Calculated properties

r²SCAN run on rhombohedral BiRhF6 (R-3, no. 148) (remark: doubtful: it relaxed to a cell whose proportions differ from the given one's by over 8%) finished: volume = 14.6 Å³/atom
TASK run on hexagonal Ba6AlBiSb (P-6, no. 174) finished: theoretical band gap = 0.00 eV
MS-PBEl run on monoclinic ordered Zn0.25Hg0.75P2 (C2/m, no. 12), biaxially strained by -0.75% in the (100) plane finished: density of states within about 0.4 eV of the Fermi level = 0.164 states/eV per atom
HSE06+D3 run on La2In2O4I3Br (I4mm) finished: density = 5.893 g/cm³, mean distance to the nearest neighbour = 2.615 Å, lattice constant a = 5.613 Å, lattice constant c = 18.46 Å, mean distance from the In site to its 4 nearest neighbours = 2.202 Å
PET-OMat-S (machine-learned potential) run on tetragonal ordered Sn0.5Ge0.0625Si0.4375 (P-4, no. 81) finished: formation energy = 0.13 eV/atom
r²SCAN+rVV10 run on monoclinic MoSn2S2Se4 (C2/m, no. 12) (remark: doubtful) finished: spin polarisation near the Fermi level = 59.73 %
HSE06+D3(BJ) run on triclinic C24H10F24N10Rh2 (P-1, no. 2), under 0.5 GPa (remark: doubtful: the cell isn't fully relaxed) finished: volume = 11.9 Å³/atom [expt.: C24H10F24N10Rh2 (P-1) at ambient pressure: volume 12.58 Å³/atom (100 K, diffraction)]
LDA (VWN) run on tetragonal TiZnCd2 (P4/mmm, no. 123), in the TiZnIn2 lattice finished: density of states within about 0.2 eV of the Fermi level = 0.956 states/eV per atom, mean Fermi velocity = 3.104 10⁵ m/s, largest spin moment on one atom = 0.000 μB
B3PW91 run on monoclinic Cu2CdSiTe4 (C2, no. 5) finished: onset of strong absorption (10 per μm) = 2.291 eV, reflectance at 589 nm = 31.88 %, refractive index at 589 nm = 3.570, extinction coefficient at 589 nm = 0.281, refractive index at 193 nm = 2.272, extinction coefficient at 193 nm = 2.307
PET-OMat-S (machine-learned potential) run on V5C6 (Cmmm) (remark: without LO-TO splitting) finished: highest zone-center phonon = 1262 cm-1
EAM (force field) run on tetragonal Ni3Pt4Cu (P4/mmm, no. 123), under 5 GPa finished: volume = 12.4 Å³/atom
TPSS run on trigonal ordered Sn2CdS1.5Te1.5 (P3m1, no. 156), in the Sn4Ge2S3Te3 lattice finished: density of states within about 0.4 eV of the Fermi level = 0.137 states/eV per atom
MACE-MPA-0 (machine-learned potential) run on Ag2CdSiSe3Te (Cm) finished: shear modulus (Hill average) = 12.41 GPa, Young's modulus (Hill average) = 33.85 GPa, Poisson's ratio (Hill average) = 0.364, longitudinal speed of sound in a polycrystal = 3.296 km/s, transverse speed of sound in a polycrystal = 1.526 km/s, elastic Debye temperature = 168.4 K
GGA-PBEsol run on cubic Hf6AlGaN (F-43m, no. 216), in the Hf6InGaN lattice finished: density of states within about 0.2 eV of the Fermi level = 0.890 states/eV per atom
PET-OMat-S (machine-learned potential) run on tetragonal Sc4Co (I4/m, no. 87) finished: lowest optical phonon at the zone centre (negative if imaginary) = 77.79 cm⁻¹
GGA-PBEsol run on tetragonal V2Fe2PtNi3 (I4mm, no. 107) finished: density = 10.36 g/cm³, mean distance to the nearest neighbour = 2.507 Å, lattice constant a = 3.573 Å, lattice constant c = 14.68 Å, mean distance from the V site to its 12 nearest neighbours = 2.564 Å